First-principles data

tetragonal Hf1 O3 Sr1 in P4/mbm, (110)-plane biaxial strain: -3% / PET-OMAD-S (machine-learned potential) (remark: without LO-TO splitting) / highest-frequency Γ mode without LO–TO splitting 827 1/cm
ZrRuN2 in R-3m, +1% biaxial strain in the (0001) plane / PBE (remark: without LO-TO splitting) / highest-frequency Γ mode without LO–TO splitting 557 1/cm
rhombohedral Mg1 Pb1 Se2 in R3m / PBEsol (remark: without LO-TO splitting) / highest-frequency Γ mode without LO–TO splitting 268 1/cm
trigonal Hg1 S2 Zn1 in P3m1, uniaxial [11-20] strain of -1.5% / SevenNet-l3i5 (machine-learned potential) (remark: without LO-TO splitting) / highest-frequency Γ mode without LO–TO splitting 311 1/cm
NaYAsBr in R3m, -1% biaxial strain in the (0001) plane / PET-OMAD-S (machine-learned potential) (remark: without LO-TO splitting) / highest-frequency Γ mode without LO–TO splitting 214 1/cm
rhombohedral Al2 P1 Sb1 in R3m, 2 GPa / PBEsol (remark: without LO-TO splitting) / highest-frequency Γ mode without LO–TO splitting 428 1/cm
hcp Ag in P63/mmc / SevenNet-0 (machine-learned potential) (remark: without LO-TO splitting) / highest-frequency Γ mode without LO–TO splitting 155 1/cm
rock-salt RbBr in Fm-3m, (110)-plane biaxial strain: -1.5% / PBEsol (remark: without LO-TO splitting) / highest-frequency Γ mode without LO–TO splitting 100 1/cm [observed: RbBr (Fm-3m): highest zone-centre phonon = 88 cm⁻¹ (film, far-infrared transmission)]
orthorhombic Ge3 Si5 in Cmm2, +1.6% [010] uniaxial strain, lateral dimensions fixed / GFN1-xTB (tight binding) (remark: without LO-TO splitting) / highest-frequency Γ mode without LO–TO splitting 427 1/cm
boron subarsenide (B6As) / PBEsol (remark: without LO-TO splitting) / highest-frequency Γ mode without LO–TO splitting 1018 1/cm
ZnCdO2 in P4/mmm, +3.6% biaxial strain in the (100) plane / r²SCAN (remark: without LO-TO splitting) / highest-frequency Γ mode without LO–TO splitting 422 1/cm
Cd3S2Te in P3m1 / Stillinger-Weber (force field) (remark: without LO-TO splitting) / highest-frequency Γ mode without LO–TO splitting 362 1/cm
cubic O6 Ru1 Sn1 Sr2 in Fm-3m / MACE-MPA-0 (machine-learned potential) (remark: without LO-TO splitting) / highest-frequency Γ mode without LO–TO splitting 766 1/cm
orthorhombic Ir1 Ni1 Si2 in Pmn21 / MACE-MPA-0 (machine-learned potential) (remark: without LO-TO splitting) / highest-frequency Γ mode without LO–TO splitting 439 1/cm
tetragonal Ba1 Ca1 O6 Sn2 in P4/mmm / MACE-MPA-0 (machine-learned potential) (remark: without LO-TO splitting) / highest-frequency Γ mode without LO–TO splitting 746 1/cm
tetragonal Si11 Sn1 in P-4m2, +3% equibiaxial strain in (001), other strain components zero / PET-OMat-S (machine-learned potential) (remark: without LO-TO splitting) / highest-frequency Γ mode without LO–TO splitting 465 1/cm
CdI2-type MgBr2 in P-3m1 / PET-MAD-S 1.6+D3(BJ) (machine-learned potential) (remark: without LO-TO splitting) / highest-frequency Γ mode without LO–TO splitting 320 1/cm
trigonal Bi2 Mg2 Te5 in P-3m1 / r2SCAN+rVV10 (remark: without LO-TO splitting) / highest-frequency Γ mode without LO–TO splitting 303 1/cm
cubic ScN, +3% equibiaxial strain in (001), other strain components zero / PET-OMat-S (machine-learned potential) (remark: without LO-TO splitting) / highest-frequency Γ mode without LO–TO splitting 284 1/cm [observed: ScN (Fm-3m): highest zone-centre phonon = 340.7 cm⁻¹ (film, spectroscopic ellipsometry)]
monoclinic Al1 Cu2 Ga1 O4 in P2/m / MACE-MPA-0 (machine-learned potential) (remark: without LO-TO splitting) / highest-frequency Γ mode without LO–TO splitting 670 1/cm
cubic C1 Ga6 Ti2 in Fm-3m / PET-OMat-S (machine-learned potential) (remark: without LO-TO splitting) / highest-frequency Γ mode without LO–TO splitting 288 1/cm
hawleyite (CdS), +1.5% equibiaxial strain in (111), other strain components zero / PBEsol (remark: without LO-TO splitting) / highest-frequency Γ mode without LO–TO splitting 223 1/cm [observed: CdS (F-43m): highest zone-centre phonon = 246 cm⁻¹ (film, 4.1 nm, 100 K, in situ resonant Raman)]
NaSr2SiI in P4mm / PET-MAD-S 1.6 (machine-learned potential) (remark: without LO-TO splitting) / highest-frequency Γ mode without LO–TO splitting 279 1/cm
cubic Hg1 O4 S1 in F-43m / MACE-MPA-0 (machine-learned potential) (remark: without LO-TO splitting) / highest-frequency Γ mode without LO–TO splitting 1044 1/cm
wurtzite CdSe, (11-20)-plane biaxial strain: +1.6% / r²SCAN (remark: without LO-TO splitting) / highest-frequency Γ mode without LO–TO splitting 178 1/cm
tetragonal Ag1 In3 in P4/mmm / PBE (remark: without LO-TO splitting) / highest-frequency Γ mode without LO–TO splitting 110 1/cm
Nb1 S2, nanosheet / SevenNet-l3i5 (machine-learned potential) (remark: without LO-TO splitting) / highest-frequency Γ mode without LO–TO splitting 350 1/cm
cubic Be2 Ge1 in Fm-3m, +2.25% equibiaxial strain in (110), other strain components zero / MACE-MPA-0 (machine-learned potential) (remark: without LO-TO splitting) / highest-frequency Γ mode without LO–TO splitting 371 1/cm
In2SeS in R3m, -0.75% biaxial strain in the (0001) plane / PBE+D3(BJ) (remark: without LO-TO splitting) / highest-frequency Γ mode without LO–TO splitting 267 1/cm
rhombohedral Ga2 Se1 Te1 in R3m / PBEsol+D3(BJ) (remark: without LO-TO splitting) / highest-frequency Γ mode without LO–TO splitting 305 1/cm
monoclinic C1 N1 Th1 in C2/m, (100)-plane biaxial strain: -2% / r²SCAN (remark: without LO-TO splitting) / highest-frequency Γ mode without LO–TO splitting 1900 1/cm
tetragonal Ag1 O1 in P42/mmc, (001)-plane biaxial strain: +1.6% / PET-OMAD-S (machine-learned potential) (remark: without LO-TO splitting) / highest-frequency Γ mode without LO–TO splitting 473 1/cm